Computed values

Crystal; Symmetry; System; lab value; Theory; Remark; Result
MnWAl₂; #123; -; -; SCAN; -; net moment 0.76 μB per atom
MgCuPCl; #123; -; -; GGA-PBE; -; "density of states within about 0.2 eV of the Fermi level 0.682 states/eV per atom; mean Fermi velocity 3.719 10⁵ m/s"
3C-SiC; #216; -1.2% uniaxial strain along [001]; unstrained SiC (3C, F-43m): hole mass 0.45 m_e; GLLB-SC; -; hole mass (harmonic mean over directions) 0.568 m_e
Pt3Fe; Cmmm; +4.5% biaxial strain in the (001) plane, other dimensions held; -; PET-OMat-S (machine-learned potential); -; "energy relative to the unstrained cell 80.27 meV/atom; mean in-plane stress, positive in tension 17.62 GPa"
Sb4Se3Te3; Pm; -2% uniaxial strain along [100]; -; PBEsol0; -; theoretical smallest direct gap 1.528 eV
KLaTi₂O₆; #25; -; -; r²SCAN; -; theoretical smallest direct gap 2.634 eV
Se; #152; -; volume 26.10 Å³/atom (diffraction); PET-OMAD-S+D3(BJ) (machine-learned potential); -; volume 22.4 Å³ per atom
Ba₂TaSnO₆; #123; -; -; GGA-PBEsol; -; energy of formation -2.65 eV per atom
Cd₄S₂SeTe; #156; -; -; DFT-LDA; -; theoretical band gap 0.00 eV
Ir₆PtNi; #187; -; -; r²SCAN; -; theoretical band gap 0.00 eV
Co2Al5; P63/mmc; +1.6% biaxial strain in the (0001) plane; "unstrained Co2Al5 (D8_11, P63/mmc): a = 7.656, c = 7.593 Å; unstrained Co2Al5 (P63/mmc): density 4.329 g/cm³ (X-ray)"; GGA-PBEsol; -; "lattice constant a 7.731 Å; lattice constant c 7.465 Å; density 4.345 g/cm³; mean distance to the nearest neighbour 2.391 Å; shortest distance from Al to its first shell of neighbours 2.343 Å; longest distance from Al to its first shell of neighbours 3.128 Å"
InGaPAs; #156; +1.5% uniaxial strain along [0001]; -; PET-OMAD-S (machine-learned potential); without LO-TO splitting; top optical phonon 324 cm⁻¹
PtNi₃GeSi₃; #6; -; -; MACE-MPA-0 (machine-learned potential); without LO-TO splitting; top optical phonon 393 cm⁻¹
Mn₂PdAu; #225; -; -; DFT-LDA; not the ground state; elastic constant C44 89.80 GPa
InGa₂AlO₆; #146; -; -; RPBE; doubtful: it includes the strain energy of another functional's geometry; energy of formation -1.79 eV per atom
NaAlTe2; I4/mcm; +3% uniaxial strain along [100]; -; PBE+D4; -; "energy relative to the unstrained cell 0.257 meV/atom; uniaxial stress, positive in tension 0.137 GPa"
MoSi₂C₃; #156; -; -; GGA-PBE; -; energy of formation 0.03 eV per atom
Bi₃In₂GaSe₆Te₃; -; atomically thin sheet; -; GGA-PBE; doubtful; electron affinity 4.12 eV
Sr₂NbTiO₆; #123; +1% uniaxial strain along [001]; -; GGA-PBE; -; "density of states within about 0.2 eV of the Fermi level 0.205 states/eV per atom; energy relative to the unstrained cell 1.103 meV/atom; uniaxial stress, positive in tension 2.719 GPa"
Tl₂SbBi; #123; -; -; PBE+D3; -; density of states within about 0.2 eV of the Fermi level 0.471 states/eV per atom
CrFeNi₂; #99; -; -; GGA-PBEsol; -; volume 10.7 Å³ per atom
Cd₃GaN; #221; on the lattice of Zn3GaN; -; GGA-PBEsol; -; density of states within about 0.2 eV of the Fermi level 0.409 states/eV per atom
HfSi2O6; C222; +3.6% shear strain between [100] and [001]; -; PET-MAD-S 1.6+D3(BJ) (machine-learned potential); -; "energy relative to the unstrained cell 0.181 meV/atom; shear stress 0.277 GPa"
Y2Ge2O7; C2/m; on the lattice of Y2Si2O7; -; PET-OMAD-S (machine-learned potential); -; "shear modulus (Hill average) 28.65 GPa; Young's modulus (Hill average) 80.48 GPa; Poisson's ratio (Hill average) 0.405; longitudinal speed of sound in a polycrystal 5.939 km/s; transverse speed of sound in a polycrystal 2.377 km/s; elastic Debye temperature 341.3 K"
ZrTiSi4; Amm2; -; -; MS2; doubtful: it includes the strain energy of another functional's geometry; energy of formation -0.48 eV per atom
ZrSn₃S₈; -; atomically thin sheet; -; rSCAN; -; theoretical band gap 1.12 eV
GeSiO₄; #65; +2% uniaxial strain along [100]; -; GGA-PBE; -; theoretical band gap 2.61 eV
D022 TaAl₃; #139; -; -; GGA-PBE; -; "density of states within about 0.2 eV of the Fermi level 0.166 states/eV per atom; mean Fermi velocity 3.449 10⁵ m/s; Drude plasma energy (mean over directions) 1.978 eV; Drude plasma energy (in the basal plane) 1.918 eV; Drude plasma energy (along c) 2.092 eV; resistivity times mean free path, ρλ (mean over directions) 47.78 10⁻¹⁶ Ω m²"
RuMo₂; #139; -; -; vdW-DF-cx; -; volume 14.9 Å³ per atom
Ge₅SiN₈; #82; -1.2% biaxial strain in the (001) plane; -; PBE0@PBE; -; theoretical band gap 4.61 eV
TaW₇; #12; -2.25% biaxial strain in the (001) plane; -; GGA-PBE; -; "density of states within about 0.2 eV of the Fermi level 0.390 states/eV per atom; energy relative to the unstrained cell 26.20 meV/atom; mean in-plane stress, positive in tension -11.69 GPa"
NaLiAs₂Se₄; #8; -; -; GGA-PBEsol; -; volume 22.4 Å³ per atom